Simulation summary

Si: silicon with 2 C added and 4 Si removed, in charge state −2, structure 40d60c by PBEsol -> energy change from the start -0.65 eV
caesium germanium iodide (R3m, rhombohedral) by r²SCAN+rVV10 -> V/N 42 A^3/atom [measured: volume = 42.79 Å³/atom (293 K, diffraction)]
YHf2W6 (0001) surface (P-3m1, trigonal), same facet, different termination by PBE -> surface formation energy 2.2 J/m²
cesium hexafluoroaurate(V) (F-43m, cubic) by r2SCAN -> formation energy per atom -1.7 eV atom⁻¹
NbS2I2 (P-1, triclinic) by HSE06 -> calculated band gap 2.2 eV
ZrNi2Cu2Al8 (Fmmm, orthorhombic) by r2SCAN -> mass density 5.00 g/cc, E_hull (compound itself excluded from the hull) 30 meV/atom, cohesive energy Ec 4.43 eV atom⁻¹, DOS at the Fermi level 0.26 per eV per atom
AcCuSe2 (P2_1/c, monoclinic), H_{i} by the study of a defect (r²SCAN, against HSE06's band edges) -> energy of formation of the defect with the Fermi energy at the gap centre, in the growth limit that favours it 0.98 eV, formation energy of interstitial H⁺ with the Fermi level at the valence band maximum (H2 gas reference) 0.65 eV
Co2Ni3Al4 (P-31m, trigonal) by r2SCAN (remark: the magnetic order is undecided) -> magnetization M 0.0 μB per atom
BaMo2As2 (P4/mbm, tetragonal) by r2SCAN -> magnetization M 0.0 μB per atom
ErBe2Si2 (I4/mmm) by r2SCAN -> mass density 5.55 g/cc, E_hull (compound itself excluded from the hull) 134 meV/atom, DOS at the Fermi level 0.33 per eV per atom
La2Si (I4/mcm, tetragonal) by PBE -> formation energy per atom -0.4 eV atom⁻¹
YPdGa (Pnma) by r2SCAN -> formation energy per atom -0.9 eV atom⁻¹
antiperovskite Sc3InN by PBE -> mass density 4.90 g/cc, E_hull (compound itself excluded from the hull) -130 meV/atom, cohesive energy Ec 5.11 eV atom⁻¹, DOS at the Fermi level 0.49 per eV per atom
SiO2 with ATO topology at 340 K and 2 bar by PBE-D3(BJ) -> ΔE vs. quartz 8.5 kJ/mol per T
Te5O12F6 (P-3) by HSE06+D3 -> magnetization M 0.0 μB per atom
Ir2TlP2 (I4/mmm, tetragonal) by r²SCAN+rVV10 -> formation energy per atom -0.4 eV atom⁻¹
Y2Ru (I4/mcm, tetragonal) by PBE -> magnetization M 0.0 μB per atom
LiCrGeO4 (Pmc21) by r²SCAN+U -> formation energy per atom -2.2 eV atom⁻¹
potassium hexachlorotitanate(IV) (P-31m, trigonal) by r²SCAN+rVV10 -> mass density 2.03 g/cc, cohesive energy Ec 3.69 eV atom⁻¹ [measured: K2TiCl6 (Fm-3m): density = 2.4 g/cm³ (298 K)]
BaPtAs (11-22) surface (P-6m2, hexagonal) by r2SCAN -> E_vac − EF 3.2 eV
Li2Zn2(CO3)3 (C2, monoclinic) by r2SCAN -> B0 94 GPa, G-modulus 40 GPa, Young's modulus E 105 GPa
Pr3Pt2 (R-3, rhombohedral) by r2SCAN (remark: 4f moments left out) -> magnetization M 0.0 μB per atom
TiCu2P2 (P-3m1, trigonal) by r2SCAN -> formation energy per atom -0.6 eV atom⁻¹
Cs4LiSiO4 (110) surface (P-1, triclinic) by PBE -> surface formation energy 0.1 J/m²
CaPd6Bi (Pmma) by r2SCAN -> magnetization M 0.0 μB per atom
Cr3Si-type Mo3Be (110) surface by r2SCAN -> surface formation energy 2.9 J/m²
PbTeI2 (P2_1/m, monoclinic) by r²SCAN+rVV10 -> mass density 5.18 g/cc, E_hull (compound itself excluded from the hull) 117 meV/atom, cohesive energy Ec 2.56 eV atom⁻¹, DOS at the Fermi level 0.18 per eV per atom
ThRhSi3 (I4mm), (100) surface by RPBE -> DFT (RPBE) adsorption energy for H* 0.10 eV, CH3 adsorption energy using the revised PBE functional of Hammer, Hansen and Nørskov 0.54 eV, ΔE_H* − ΔE_CH3* from RPBE -0.43 eV
BeCN2 (001) surface (P2_1/c, monoclinic) by r²SCAN+rVV10 -> E_vac − E_VBM 5.9 eV
RaBeSe2 (C2/c, monoclinic) by r²SCAN+rVV10 -> E_hull (compound itself excluded from the hull) 32 meV/atom
Hf2N2Po (P6_3/mmc, hexagonal) by PBEsol -> V/N 17 A^3/atom
KNa2AlH6 (R3), ion: Na, by: vacancy by the learned potential PET-MAD (on structures that it relaxed and DFT didn't) -> Na vacancy migration barrier from a machine-learned potential 0.36 eV, Em(V_Na) for 3D percolation (MLIP) 0.36 eV